Calculated properties

Formula & Space group & Case & Functional & Remark & Result & experiment \\
\hline
indium(III) arsenide (InAs) & - & (110)-oriented film, about 9 Å thick & PBE & - & ionization potential 4.89 eV & - \\
L10 PdZn & P4/mmm & (101) surface, 4.4 Å film & LDA & - & work function 4.91 eV & - \\
TiMoSi4 & F222 & - & PBE & - & volume 13.9 Å³/atom & - \\
L10 iron platinum(101) & P4/mmm, tetragonal & 10.9 Å film & MEAM (force field) & - & surface energy 2.32 J/m2 & - \\
Al$_4$AsP$_3$ & P-43m, cubic & - & PBE+D3(BJ) & - & bulk modulus 84 GPa & - \\
Zr$_2$InC MAX phase & P6$_3$/mmc, hexagonal & neutral In vacancy defect (Vac$_\text{In}$), 32-atom cell, from the pure elements & PET-OMat-S (machine-learned potential) & - & formation energy 2.17 eV & - \\
aluminium arsenide (AlAs) & - & - & PBE & - & volume 23.6 Å³/atom & volume = 22.67 Å³/atom (diffraction) \\
TiSTe & - & neutral Ti vacancy in a sheet, under +3% of biaxial strain in its plane, 36-atom cell & r2SCAN+D3(BJ)-ATM & doubtful & ionization potential 5.66 eV & - \\
TlAlSSe(11-20) & R3m, rhombohedral & 7.3 Å film & r2SCAN & - & ionization potential 5.73 eV & - \\
Ge2BiSbTe5 & Cm & (010) surface, 9.1 Å film & r2SCAN & - & theoretical band gap 0.00 eV & - \\
In$_3$GaS$_6$ & R3, rhombohedral & - & PBE & - & shear modulus (Hill average) 22.74 GPa; Young's modulus (Hill average) 61.80 GPa; highest zone-centre vibration of the computed cell 324.2 cm⁻¹; energy of mixing from In2S3 and Ga2S3 in the R-3c structure 10.55 meV/atom; Poisson's ratio (Hill average) 0.359; longitudinal speed of sound in a polycrystal 4.728 km/s & - \\
TiO2(B) & C2/m & (001) surface, 6.3 Å film & PBE & - & ionization potential 6.87 eV & TiO2 (P42/mnm): ionisation energy = 7.36 eV (single crystal, (001) face, photoelectron spectroscopy) \\
Ga$_5$AlN$_6$ & Cm, monoclinic & neutral Ga vacancy defect (Vac$_\text{Ga}$) (site 2 of 5), 36-atom cell & PBE0@PBE & - & theoretical widest gap near the Fermi level 1.575 eV; theoretical gap between filled and empty levels 0.955 eV; net spin moment of the cell 3 μB; largest spin moment on one atom 0.233 μB & - \\
Na$_6$Mn$_2$C$_2$AsPO$_{14}$ & Pm, monoclinic & - & r2SCAN & - & magnetic moment 0.38 μB/atom & - \\
MgCdZn$_4$O$_6$ & Pmm2, orthorhombic & Cu substitutional on Zn (Cu$_\text{Zn}$) (site 2 of 2), 1 in 8 & PBEsol & - & lattice constant a 3.300 Å; lattice constant b 10.02 Å; lattice constant c 4.506 Å; mean distance from the doped site to its 4 nearest neighbours 1.971 Å; change in volume per atom -0.477 % & - \\
ZrTiSi$_2$(010) & Pmn2$_1$, orthorhombic & 6.7 Å film & PBE & doubtful: it includes the strain energy of another functional's geometry & surface energy 2.42 J/m2 & - \\
Ca2Ti2MnO8 & C2/m & (110) surface, 15.6 Å film & B3LYP & - & electron affinity 2.86 eV & - \\
FeB-type titanium monosilicide(001) & Pnma, orthorhombic & 7.5 Å film & PBE & - & work function 4.06 eV & - \\
Ge$_5$S$_2$Te$_3$(010) & Cm, monoclinic & 8.0 Å film & HSE06@PBE & - & electron affinity 3.79 eV & - \\
Ga4TeSe3 & Cm & - & MACE-MPA-0+D3(BJ) (machine-learned potential) & - & formation energy -0.52 eV/atom & - \\
scheelite hafnium germanate & - & - & PBE & - & lattice constant a 4.900 Å; lattice constant c 10.64 Å; density 8.194 g/cm³; mean distance to the nearest neighbour 1.853 Å; shortest distance between two atoms 1.796 Å & a = 4.85, c = 10.5 Å (scheelite) \\
CsLuS$_2$ & R-3m, rhombohedral & - & r2SCAN+rVV10 & doubtful: it includes the strain energy of another functional's geometry & formation energy -2.16 eV/atom & - \\
Ga5P2As3 & Imm2 & (100) surface, 5.9 Å film & PBEsol+D3 & - & theoretical band gap 0.32 eV & bulk GaAs0.6P0.4 (alloy, F-43m): band gap = 1.91 eV (300 K) \\
Ge$_5$STe$_4$ & Cm, monoclinic & - & LDA & doubtful & hole mass (harmonic mean over directions) 0.066 m_e & - \\
gallium(III) phosphide (GaP) & C2/m, monoclinic & neutral P self-interstitial (P$_\text{i}$), under -1% of biaxial strain in the (11-20) plane, 36-atom cell, Ga-rich & PBEsol & - & formation energy 3.49 eV & - \\
BaSrCa$_2$Nb$_4$O$_{12}$ & I4mm, tetragonal & - & LDA & doubtful: it includes the strain energy of another functional's geometry & formation energy -3.21 eV/atom & - \\
scandium orthotantalate (ScTaO$_4$) & Pnc2, orthorhombic & Zr substitutional on Sc (Zr$_\text{Sc}$), 1 in 4 & PBEsol & - & lattice constant a 5.149 Å; lattice constant b 4.746 Å; lattice constant c 5.704 Å; mean distance from the doped site to its 6 nearest neighbours 2.098 Å; change in volume per atom 0.612 % & - \\
Ta$_2$W$_2$Mo$_2$As$_5$P & Cm, monoclinic & - & LDA & - & formation energy -0.36 eV/atom & - \\
GeSiO$_4$(100) & Pmn2$_1$, orthorhombic & 5.5 Å film & PBE0@PBE & - & ionization potential 9.80 eV & - \\
vanadium mononitride (VN) & P6$_3$/mmc, hexagonal & neutral vanadium vacancy defect (Va$_\text{V}$) (site 1 of 2), 32-atom cell & PBE & - & mean outward shift of the defect site's first shell of neighbours 0.087 Å; largest shift of a host atom 0.165 Å & - \\
hafnium(IV) telluride (HfTe$_2$) & P-3m1, trigonal & isolated sheet, 1 layer & rev-vdW-DF2 & - & cleavage energy 0.37 J/m2 & - \\
HfPt$_2$S$_6$ & P-31m, trigonal & - & r2SCAN+D3(BJ) & - & volume 20.7 Å³/atom & - \\